Fe2PtPdNi2 (space group P2/m) (+1.5% shear strain between [001] and [010]) was studied in EAM (force field), where its energy relative to the unstrained cell equals 0.371 meV/atom and its shear stress equals 0.640 GPa.

NaMgNiF6 (space group P-31c, no. 163) was studied in r2SCAN meta-GGA, where its magnetic moment equals 0.00 μB per atom.

Within DFT (PBE), Sr2MnCrO6 (space group P4/mmm, no. 123) is found to have a magnetic moment of 0.50 μB per atom.

FeMn2 (space group P-3m1) was studied in PET-OMat-S (machine-learned potential), where its shear modulus (Hill average) equals 67.82 GPa, its Young's modulus (Hill average) equals 174.7 GPa, its elastic constant C11 equals 274.7 GPa, its elastic constant C12 equals 98.77 GPa, its elastic constant C13 equals 44.38 GPa and its elastic constant C33 equals 311.5 GPa.

Within HSE06 hybrid DFT, orthorhombic indium monosulfide (space group Pnnm, no. 58) (Pnnm before geometry optimization) is found to have a calculated smallest direct gap of 2.343 eV. Experimentally, it has a smallest direct gap of 2.58 eV (orthorhombic, single crystal, 10 K, optical absorption).

Within LAK, Sn4ZnS5 (space group I4/mmm, no. 139) (remark: doubtful: it includes the strain energy of another functional's geometry) is found to have a formation energy of -0.48 eV per atom.

Within r2SCAN meta-GGA, silicon carbide (space group P3m1, no. 156) (+2% uniaxial deformation along [0001]) is found to have a calculated band gap of 2.04 eV. As measured, unstrained SiC (4H, P63mc) has a band gap of 3.28 eV (300 K).

NaTaN2 (space group R-3m) was studied in AM05, where its calculated smallest direct gap equals 1.856 eV.